Computed values

According to EAM (force field), PtPb₄ intermetallic [No. 68] (remark: doubtful: it relaxed to a cell whose proportions differ from the given one's by over 8%) has a volume of 29.2 Å³/atom. Measurements on PtPb4 (P4/nbm) find a volume of 26.55 Å³/atom (diffraction).

According to HSE06@PBE, the neutral point defect Cᵢ in wurtzite zinc monoselenide [No. 186] (36-atom cell) (remark: doubtful) has a calculated widest gap near the Fermi level of 1.079 eV. In the lab, undoped ZnSe (wurtzite, P63mc) shows a band gap of 2.83 eV (300 K).

According to SevenNet-0+D3(BJ) (machine-learned potential), ZnCdGeSiO₆ [No. 146] has a bulk modulus of 161 GPa.

According to r2SCAN meta-GGA, the magnesium zinc oxide MgZn₃O₄ [No. 38] has a formation energy of -1.95 eV/atom.

At the r2SCAN meta-GGA level, a 2D sheet of alpha-germanium(II) selenide (1 layer) shows an electron affinity of 3.32 eV. Experimentally, GeSe (Pnma) has an electron affinity of 4.27 eV (ionisation energy less the band gap).

At the GGA-PBE level, the (100) surface of orthorhombic NiGe [Pnma] (5.4 Å film) shows a work function of 4.44 eV.

According to HSE06@PBE, Mg₂SSe (112̄0) [No. 156] (6.2 Å film) has an electron affinity of 2.89 eV.

According to GGA-PBE, the point defect S_P (site 2 of 5) in a sheet of Ge₅SiAsP₅ (10% S) has a height between the outermost atoms of 5.061 Å, a mean distance from the doped site to its 3 nearest neighbours of 2.346 Å and a change in area per atom of 1.048 %.